Task: estimate the LAK result for B2 RuAl in No. 221.
Answer: mean atomic volume 13.6 Å³ per atom
Experiment gives RuAl (Pm-3m) a volume of 13.39 Å³/atom (diffraction).

Q: What does DFT-HSE06 give for TiCo6Si5 in No. 65 (at 6 GPa)?
A: The density of electronic states g(E) within roughly 0.4 eV on either side of the Fermi level is 0.153 states/eV per atom, the near-EF spin polarization is 98.60 % and the maximum site-projected spin moment is 1.224 Bohr magnetons.

Q: What does PBE0 give for In3PAs2 in I-4m2?
A: The calculated E_gap is 1.01 eV.
Experiment gives In3PAs2 (alloy, F-43m) a band gap of 0.7 eV (0 K, transmission edge and photoluminescence).

Task: estimate the DFT-PBEsol result for MnRu2Ga in R-3m (-0.75% biaxial strain in the (10-10) plane).
Answer: density of electronic states g(E) within roughly 0.4 eV on either side of the Fermi level 0.450 states/eV per atom, maximum site-projected spin moment 2.497 Bohr magnetons, ΔE vs. the undeformed cell 2.256 meV/atom and mean in-plane stress (negative in compression) -3.796 GPa

Task: estimate the DFT-r2SCAN result for Pt5Cu7 in No. 65 (on the lattice of Ni5Cu7).
Answer: density of electronic states g(E) within roughly 0.4 eV on either side of the Fermi level 0.502 states/eV per atom, Hill shear modulus 104.0 GPa, Young's modulus (Voigt–Reuss–Hill average) 291.6 GPa, VRH Poisson's ratio 0.402, longitudinal sound speed in the polycrystalline material 5.958 km s⁻¹ and polycrystalline shear wave velocity 2.411 km s⁻¹

Task: estimate the rVV10 result for VS3 in P-1.
Answer: length of lattice vector a 3.360 Å, lattice parameter b 4.915 Å, unit cell dimension c 9.196 Å, calculated density 3.321 g/cm³, ⟨dNN⟩ 2.224 Å and shortest bond length from V to its first coordination sphere 2.425 Å

Q: What does DFT-PBEsol give for MgZn3S2Se2 in No. 35?
A: The polycrystalline shear wave velocity is 2.481 km s⁻¹ and the Debye temperature (elastic) is 297.2 K.

Q: What does DFT-r2SCAN give for Tl2NiCl5 in I4mm?
A: The electron effective mass is 1.91 m_e.